Calculated properties

| Crystal | Symmetry | System | Functional | Remark | Result | expt. |
|---|---|---|---|---|---|---|
| TlErMgBr₆ | P3̄1c, trigonal | - | HSE06 | 4f levels left out | theoretical band gap including spin-orbit coupling 4.36 eV; theoretical Eg^dir (with SOC) 4.37 eV | - |
| MgS | F-43m | - | r²SCAN | - | highest linear electro-optical (Pockels) coefficient 0.30 pm/V; max. electro-optic FOM (n³r) 2.20 pm/V; max. EO figure of merit n³r/εr (εr parallel to the field) 0.35 pm/V | - |
| SrIr₂Zn₃ | Cmcm, orthorhombic | 193Ir Mössbauer spectrum | r²SCAN | - | nuclear quadrupole splitting of Ir -5.92 mm/s; EFG Vzz (Ir) -37.8 ×10²¹ V/m²; asymmetry parameter η of the Ir EFG tensor 0.30 | - |
| PtZn8Ga2 | C2/m | - | r²SCAN | - | EFG Vzz (Pt) 6.04 ×10²¹ V/m²; asymmetry parameter η of the Pt EFG tensor 0.70 | - |
| VIr₂Zn₂ | Cmmm, orthorhombic | - | r²SCAN | - | Ir quadrupolar coupling constant CQ (absolute value) 307 MHz; position of the highest-frequency peak in the iridium NQR spectrum 157 MHz | - |
| Sc₂IrAuGa₄ | Amm2, orthorhombic | - | r²SCAN | - | EFG Vzz (Ir) 12.1 ×10²¹ V/m²; asymmetry parameter η of the Ir EFG tensor 0.06; Ir quadrupolar coupling constant CQ (absolute value) 239 MHz; position of the highest-frequency peak in the iridium NQR spectrum 120 MHz; EFG Vzz (Au) 16.6 ×10²¹ V/m²; asymmetry parameter η of the Au EFG tensor 0.38 | - |
| Cu/Cd₂SeTe(001) stack | - | - | r2SCAN with HSE06 band edges | this method failed a lab check: a barrier's change between two contacts on one III–V crystal; this method failed a lab check: a barrier's change between two nitrides or other such compounds on Si or Ge | φBn -0.01 eV | - |
| Bi₂O₂S(021)/Te(101̄0) | - | - | r2SCAN+rVV10 with HSE06 band edges | this method missed its lab check | electron barrier from Te into Bi₂O₂S -0.04 eV | - |
| CePaN₂Se | Cm, monoclinic | - | r²SCAN | - | cell volume per atom 20.2 A^3/atom | - |
| NaMgSb | P4/nmm, tetragonal | - | r2SCAN + spin-orbit coupling | - | thermoelectric power of the undoped crystal at 600 K with density-of-states scattering 10 μV/K | - |
| Cu3VO4 | I-42m | - | GW (G0W0 from r2SCAN) | - | theoretical direct band gap 1.25 eV; theoretical band gap including spin-orbit coupling 1.10 eV; theoretical Eg^dir (with SOC) 1.24 eV | optical gap 1.17 eV (roughly, at an unstated temperature, by diffuse reflectance, on a powder) |
| PdSb₂/AlGaAs₂(001) stack | - | - | r2SCAN with HSE06 band edges | this method failed its lab check | φBp 0.69 eV | - |
| RbNa₂BO₃ | Pmmn, orthorhombic | Bᵢ, in the growth environment that most promotes this defect | r2SCAN with HSE06 band edges | further charges may be stable | ΔEf(q = +3) with the Fermi energy at the VBM -2.94 eV; ΔEf(q = +2) with the Fermi energy at the VBM -0.76 eV; ΔEf(q = +1) with the Fermi energy at the VBM 0.44 eV; ΔEf(q = 0) with the Fermi energy at the VBM 3.30 eV | - |
| high-pressure orthorhombic FeP₄ | - | conduction electrons | HSE06 + spin-orbit coupling | - | (S²σ/τ)_max at T = 300 K 15 ×10¹⁰ W/(m K² s); (S²σ/τ)_max at T = 600 K 47 ×10¹⁰ W/(m K² s); (S²σ/τ)_max at T = 900 K 75 ×10¹⁰ W/(m K² s) | - |
| SrHf₄(AsO₄)₆ | R3̄, rhombohedral | T = 300 K | r²SCAN | - | median MFP of heat-carrying phonons 4.3 nm; median group velocity vg of the heat carriers 1.9 km/s; median phonon lifetime (heat-carrying modes) 2.3 ps | - |
| Ba₂Pt₃AuBi₄ | P4̄m2, tetragonal | 197Au Mössbauer spectrum | r2SCAN+rVV10 | - | nuclear quadrupole splitting of Au -0.48 mm/s; EFG Vzz (Au) -4.51 ×10²¹ V/m²; asymmetry parameter η of the Au EFG tensor 0.00 | - |
| LaGaOS₂ | Pbcm, orthorhombic | conduction electrons | r2SCAN + spin-orbit coupling | - | 300 K Seebeck coefficient when doped to 1e+21 carriers per cubic centimeter -26 μV/K | - |
| ScAuGaAl | Pmmm, orthorhombic | - | r²SCAN | - | Au quadrupolar coupling constant CQ (absolute value) 77.1 MHz; position of the highest-frequency peak in the gold NQR spectrum 39.5 MHz | - |
| Zr₂AtBr₅ | Amm2, orthorhombic | - | r2SCAN shifted to the HSE06 gap + spin-orbit coupling | - | direct optical absorption coefficient α at λ = 589 nm 13 per μm | - |
| Ca₂RhN₂ | I4/mmm, tetragonal | - | r²SCAN | - | Ranganathan–Ostoja-Starzewski anisotropy index 0.62 | - |
| TiNiIrPt | Pmmm | - | r²SCAN | - | EFG Vzz (Pt) 14.4 ×10²¹ V/m²; asymmetry parameter η of the Pt EFG tensor 0.05 | - |
| Bi₃IrS₆ | P2₁/m, monoclinic | - | r2SCAN+rVV10 | - | EFG Vzz (Ir) -12.2 ×10²¹ V/m²; asymmetry parameter η of the Ir EFG tensor 0.59; Ir quadrupolar coupling constant CQ (absolute value) 240 MHz; position of the highest-frequency peak in the iridium NQR spectrum 127 MHz | - |
| LaNiTeO₆ | C2, monoclinic | - | r2SCAN+U | - | root-mean-square displacement of tellurium atoms along a at 298 K 0.059 Å; RMS atomic displacement (Te, b axis, 298 K) 0.058 Å; rms vibrational amplitude of tellurium in the c direction at 298 K 0.067 Å; root-mean-square displacement of oxygen atoms along a at 298 K 0.086 Å; RMS atomic displacement (O, b axis, 298 K) 0.087 Å; rms vibrational amplitude of oxygen in the c direction at 298 K 0.091 Å | - |
| NiAuZn₆ | C2/m, monoclinic | - | r²SCAN | - | EFG Vzz (Au) 7.78 ×10²¹ V/m²; asymmetry parameter η of the Au EFG tensor 0.86 | - |